TaAlBa2Se6 (space group P4/mmm, #123) (at p = 2 GPa) was studied in PBE, where its density of states within about 0.2 eV of the Fermi level equals 0.214 states/eV per atom.

Ge5Si (space group Imm2, #44) ((001) plane strained biaxially by +0.75%) was studied in PET-OMAD-S (machine-learned potential), where its volume equals 22 Å³ per atom.

CdMgSe2 (space group R3m, #160) (lattice fixed to that of MgZnSe2) was studied in r2SCAN, where its calculated band gap equals 2.2 eV.

Within PBE+U, CoF2 (space group P42/mnm) (-4.5% biaxial strain in the (001) plane) is found to have a largest spin moment on one atom of 2.680 μB. As measured, unstrained CoF2 (rutile, P42/mnm) has an ordered moment of 2.57 μB (powder, for Co, neutron diffraction).

Within PBEsol, Re2CoGa (space group Fm-3m) is found to have a lowest optical phonon at the zone centre (negative if imaginary) of 143.9 cm⁻¹.

manganese phosphide (MnP) (space group P6_3/mmc, #194) was studied in optB88-vdW (remark: not the ground state), where its density of states within about 0.2 eV of the Fermi level equals 0.873 states/eV per atom, its mean Fermi velocity equals 3.159 10⁵ m/s, its spin polarisation near the Fermi level equals -22.94 % and its largest spin moment on one atom equals 1.906 μB. When MnP (Pnma) is measured, the ordered moment is 1.3 μB (for Mn).

Within LDA, Co2TiZrAs2 (space group P-4m2, #115) is found to have an elastic constant C13 of 116.6 GPa, an elastic constant C33 of 319.5 GPa, an elastic constant C44 of 92.65 GPa, a Poisson's ratio (Hill average) of 0.276, a longitudinal speed of sound in a polycrystal of 6.410 km/s and a transverse speed of sound in a polycrystal of 3.565 km/s.

Within PBE, TiHf3O8 (space group P2/m, #10) ((100) plane strained biaxially by +0.5%) is found to have a longest distance from Ti to its first shell of neighbours of 2.035 Å and a strain normal to the (100) plane of -0.607 %.